DFT results

CSi3 [P3m1, trigonal] by PBE → volume 15 Å^3/atom
Mg5ZnO6 [Cmmm, orthorhombic], under 12 GPa by PBEsol → volume 9 Å^3/atom
Gd2Au2GaP [P-6m2, hexagonal] by SevenNet-0 (machine-learned potential) → volume 21 Å^3/atom
MgGeN2 [R3m], at 15 GPa by PBEsol+D3(BJ) → volume 11 Å^3/atom
Ti2Si3C5 [R3m, rhombohedral], +0.8% [1-100] uniaxial strain by SevenNet-l3i5+D3(BJ) (machine-learned potential) → volume 11 Å^3/atom
Se [Pmma], +2.4% biaxial strain in the (100) plane by vdW-DF2 → volume 27 Å^3/atom; vs experiment: unstrained Se (P21/c): volume = 29.81 Å³/atom (299 K, diffraction)
rutile HfO2 by SevenNet-0+D3(BJ) (machine-learned potential) → volume 13 Å^3/atom; vs experiment: HfO2 (P21/c): volume = 11.53 Å³/atom (diffraction)
Cu2CoSnS4 [Fmm2, orthorhombic], +3% [010] uniaxial strain by PET-OMat-S (machine-learned potential) → volume 20 Å^3/atom; vs experiment: unstrained Cu2CoSnS4 (I-42m): volume = 19.63 Å³/atom (diffraction)